DFT results

Formula; Symmetry; System; experiment; Theory; Remark; Electron affinity [eV]
MgHg2Te3 (100); I-4m2; film thickness 6.9 Å; -; DFT-PBEsol; -; 3.98
GaAl2P3 (010); Imm2; film thickness 17.5 Å; -; PBE0@PBE; -; 3.84
SnPbSeTe (100); P4/nmm; film thickness 4.4 Å; -; LAK; -; 3.41
InGaAl2Sb4; Cm; (010) surface, 4.4 Å film; -; DFT-r2SCAN; -; 3.72
Mg3Se2S; Cmc21; (010) surface, 7.2 Å film; -; DFT-PBEsol; -; 3.49
W2Mo2S5Se3; Cm; freestanding sheet, 1-layer-thick film; -; HSE06@PBE; doubtful; 3.31
ordered AlAs0.5Sb0.5 (11-20); P3m1; film thickness 4.2 Å; -; HSE06@PBE; -; 3.49
Al3PAs2 (11-20); P3m1; film thickness 6.0 Å; -; PBE+D3; -; 5.05
PdPtBrCl3; -; freestanding sheet; -; DFT-PBEsol; -; 4.86
stibnite diantimony trisulfide; Pnma; freestanding sheet, 1-layer-thick film; -; r²SCAN+D3(BJ); -; 4.05
GeSSe; P3m1; freestanding sheet, 1-layer-thick film; -; DFT-HSE06; doubtful; 5.32
ferruccite (sodium borofluoride); -; (001) face, film thickness 10.3 Å; -; DFT-PBE; -; 1.34
β-gallium sesquioxide (100); -; film thickness 11.9 Å; electron affinity = 4 eV (single crystal, (100) face, photoemission spectroscopy); PW91; -; 4.88
silver orthothiophosphate (100); Pmn2_1; film thickness 11.3 Å; -; DFT-PBE; -; 3.81
ordered Mg0.6Zn0.4O (001); Immm; film thickness 22.7 Å; -; PBE+D2; -; 4.43
ditantalum pentoxide (010); Pmmn; film thickness 6.5 Å; Ta2O5 (phase not stated): electron affinity = 3.3 eV; DFT-PBE; -; 3.58